How well do first-principles methods describe pyromorphite (Pb5(PO4)3Cl)?

Static dielectric constant: expt.: 47.5 (pyromorphite, at 75 cm wavelength (about 400 MHz)) | calculated: revPBE+D3 46.7; LDA 41.3
Density: expt.: 6.85 g/cm³ (pyromorphite, natural mineral, typical average) | calculated: r2SCAN 7.06 g/cm³
Lattice constant c: expt.: 7.334 Å (apatite); 7.351 Å (diffraction) | calculated: HSE06+D3 7.257 Å; revPBE+D3 7.335 Å; RPBE 7.522 Å; r2SCAN 7.312 Å; PBEsol 7.276 Å; r²SCANh 7.303 Å; PBE0 7.332 Å; LDA 7.188 Å; r²SCAN+D4 7.317 Å; BLYP 7.452 Å; PBE 7.382 Å; HSE06 7.337 Å; HSEsol 7.25 Å; PBE+D3 7.322 Å